DFT results

At the RPA@r²SCAN level, CaIrP (#187) shows a formation energy of -0.85 eV/atom.
According to HSE06 hybrid DFT, Li3LaAs2 (#164) has a lowest optical phonon at the zone centre (negative if imaginary) of 107.1 cm⁻¹.
At the DFT (PBEsol) level, LaLu2Cu (P4mm) shows a volume of 25.1 Å³/atom.
At the PET-OMat-S (machine-learned potential) level, LiIn2PS2 (#119) shows an elastic constant C44 of 27.01 GPa, a Poisson's ratio (Hill average) of 0.280, a longitudinal speed of sound in a polycrystal of 4.331 km/s, a transverse speed of sound in a polycrystal of 2.394 km/s and an elastic Debye temperature of 273.9 K.
At the SevenNet-0 (machine-learned potential) level, CdSiF6 (#148) (biaxial ε_∥ = -1%, (10-10) plane) shows a volume of 13.4 Å³/atom.
At the rVV10 level, HfZrTi2S8 (#156) (-3% strain applied along the [11-20] axis) shows an energy relative to the unstrained cell of 8.067 meV/atom and a uniaxial stress, positive in tension of -4.152 GPa.
At the DFT (PBEsol) level, AlSc2Zr (#123) (same cell size and shape as MgSc2Zr) shows a resistivity at 300 K of 65.4 μΩ cm.
At the HSE06+D3(BJ) level, LaFClI (R3m) shows a computed smallest direct gap of 4.161 eV.
At the vdW-DF3-opt2 level, CsRbInGaO4 (#82) shows a computed smallest direct gap of 2.365 eV.
At the r2SCAN meta-GGA level, MgGaBi (#216) shows a hole mass (harmonic mean over directions) of 0.076 m_e.
According to HISS, rhombohedral EuOF (remark: doubtful) has a computed band gap of 4.84 eV.
At the M08-SO level, chalcopyrite ZnSnAs2 (-2.4% strain applied along the [001] axis) shows a computed band gap of 1.88 eV. Experiment gives unstrained ZnSnAs2 (I-42d) a band gap of 0.7 eV (polycrystal, thermal gap from Arrhenius slope of high-temperature conductivity).